Simulation summary

Q: What does r2SCAN give for B1-MoN?
A: The volume is 10.1 Å³ per atom.
As measured, MoN (P63mc) has a volume of 10.01 Å³/atom (diffraction).

Q: What does rev-vdW-DF2 give for BiFeO₂S [Pmm2]?
A: The a-axis length is 3.511 Å, the unit-cell edge length b is 4.342 Å, the lattice constant c is 4.996 Å, the calculated density is 7.171 g cm⁻³ and the average distance from each atom to its closest neighbor is 2.054 Å.

Q: What does EAM (force field) give for Au [I4/mmm]?
A: The arithmetic mean of the Voigt and Reuss shear moduli is 22.15 GPa, the E_Hill is 63.46 GPa, the elastic stiffness c11 is 160.5 GPa, the elastic stiffness c12 is 158.8 GPa, the elastic stiffness c13 is 143.9 GPa and the elastic stiffness c33 is 193.5 GPa.
Experiment gives Au (Fm-3m) a shear modulus of 28.5 GPa (polycrystal, hard-drawn). Experiment gives Au (phase not stated) a Young's modulus of 79 GPa (polycrystal, bonding wire, >99.99% purity).

Q: What does PBE give for CoMn [C2/m]?
A: The total magnetic moment per atom is 1.85 μB/atom.

Q: What does PBE give for Na₂O₃S₃V₂ [R3m]?
A: The calculated density is 3.248 g cm⁻³, the average distance from each atom to its closest neighbor is 2.209 Å, the a-axis length is 5.619 Å, the lattice constant c is 16.38 Å and the mean radius of the first coordination shell around the vanadium site is 2.043 Å.

Task: estimate the PBEsol result for Ge₂Ni₂Sr [I4/mmm] (at the lattice parameters of CaNi₂Ge₂).
Answer: average distance from each atom to its closest neighbor 2.484 Å and mean Sr-site bond distance (CN = 16) 3.170 Å

Task: estimate the PBEsol result for RhRu₂Si₂Y [Cmmm].
Answer: a-axis length 5.533 Å, unit-cell edge length b 9.487 Å, lattice constant c 3.603 Å, calculated density 7.903 g cm⁻³, average distance from each atom to its closest neighbor 2.523 Å and shortest bond length from Si to its first coordination sphere 2.397 Å

Q: What does GFN1-xTB (tight binding) give for SnCSi6 [R3m]?
A: The volume is 19.8 Å³ per atom.